How well do first-principles methods describe orthorhombic antiperovskite Ca3SiO (Pnma)?

Volume
- calculated, vdW-DF2: 21.81 Å³/atom
- calculated, DFT-HSE06: 20.85 Å³/atom
- calculated, DFT-r2SCAN: 20.76 Å³/atom
- calculated, SOGGA: 20.22 Å³/atom
- calculated, PET-MAD-S 1.6 (machine-learned potential): 20.74 Å³/atom
- calculated, PET-OMat-S (machine-learned potential): 21.16 Å³/atom
- calculated, r2SCAN+rVV10: 20.56 Å³/atom
- calculated, MACE-MPA-0 (machine-learned potential): 21.54 Å³/atom
- calculated, DFT-PBE: 21.08 Å³/atom
- calculated, DFT-PBEsol: 20.33 Å³/atom
- expt.: 20.98 Å³/atom (diffraction)

Band gap
- calculated, PBE0: 1.19 eV
- calculated, BLYP: 0.16 eV
- calculated, GW (G0W0@HSE06): 0.98 eV
- calculated, DFT-PBE: 0.20 eV
- calculated, GW (G0W0@r2SCAN): 0.84 eV
- calculated, mTASK: 1.13 eV
- calculated, HSEsol: 0.59 eV
- calculated, LC-ωPBE: 4.65 eV
- calculated, DFT (LDA): 0.00 eV
- calculated, SOGGA: 0.00 eV
- calculated, DFT-HSE06: 0.62 eV
- calculated, DFT-PBEsol: 0.00 eV
- calculated, vdW-DF2: 0.44 eV
- calculated, DFT-r2SCAN: 0.33 eV
- expt.: 0.87 eV (powder, diffuse reflectance)